First-principles data

Formula  Space group  Case  Method  Remark  Result  experiment
Sr2TiSnO6  I4/m  +1.6% uniaxial strain parallel to [100]  DFT-PBEsol  -  cell parameter along the c axis 7.987 Å; ρ 5.784 g/cm^3; average nearest-neighbor distance 2.091 Å; d_min(Ti–first shell) 1.946 Å; longest Ti–neighbour distance in the first coordination sphere 1.966 Å; average lateral strain -0.388 %  -
CaMg4La  F-43m  -  DFT-PBE  -  atomic volume 28.1 Å³/atom  -
MgO  -  +3% equibiaxial strain in (111)  DFT (LDA)  -  softest optical mode frequency at q = 0 (negative if unstable) 360.2 1/cm; average high-frequency dielectric constant 3.249; orientationally averaged refractive index in the long-wavelength limit 1.803; Δn (n_e − n_o) -0.017  unstrained MgO (Fm-3m): refractive index 1.736 (mean index); unstrained MgO (rocksalt, Fm-3m): electronic permittivity 2.95 (single crystal, 295 K, infrared reflectance)
TiMoN2  P3m1  -3% biaxial strain in the (0001) plane  DFT-PBE  -  electronic density of states near the Fermi level (within about 0.2 eV) 0.491 states/eV per atom; largest local magnetic moment (spin contribution) 0.000 μ_B; E_strain 37.33 meV/atom; mean in-plane stress σ_∥ (positive = tensile) -21.05 GPa  -
MgZnO2  P-4m2  P = 4 GPa  DFT-PBEsol  -  relative change in volume ΔV/V_0 -2.801 %  -
Ta2NbCN2  Cm  Cm order with 56% unlike pairs  DFT (r2SCAN)  doubtful: it includes the strain energy of another functional's geometry  formation enthalpy -1.05 eV/atom  -
NiCoB  Fmmm  -  PET-OMat-S (machine-learned potential)  -  bulk modulus K 260 GPa  -
LaZrNO2  Pmma  -  SevenNet-l3i5 (machine-learned potential)  -  atomic volume 14.8 Å³/atom  -
Sn4C3Ge  Amm2  -  PET-MAD-S 1.6 (machine-learned potential)  -  modulus of rigidity (Hill average) 45.64 GPa; Hill-averaged Young's modulus 117.9 GPa  -
Zr2NbN3  P-3m1  -  PET-MAD-S 1.6 (machine-learned potential)  -  formation enthalpy -1.70 eV/atom  -
Pb3SiGe4  P-43m  -  DFT (LDA)  -  atomic volume 28.4 Å³/atom  -
SnC2O6  C222  -  RPBE  -  softest optical mode frequency at q = 0 (negative if unstable) -255.8 1/cm  -
MnGeO2  C2/m  -  rev-vdW-DF2  -  ρ 5.428 g/cm^3; average nearest-neighbor distance 2.055 Å; cell parameter a 4.407 Å; b lattice parameter 4.251 Å; cell parameter along the c axis 10.42 Å; angle between the a and c axes of the conventional cell 90.48 deg  -
WMoO6  P4mm  -  PET-OMAD-S (machine-learned potential)  without LO-TO splitting  ω_max(Γ) 997 1/cm  -
Co2RuPdSi8  Pmm2  -  DFT (r2SCAN)  -  electronic density of states near the Fermi level (within about 0.4 eV) 0.343 states/eV per atom  -
Cu2MgSiS4  P-3m1  -  DFT-PBE  -  atomic volume 19.4 Å³/atom  Cu2MgSiS4 (Pmn21): volume 18.83 Å³/atom (293 K, diffraction)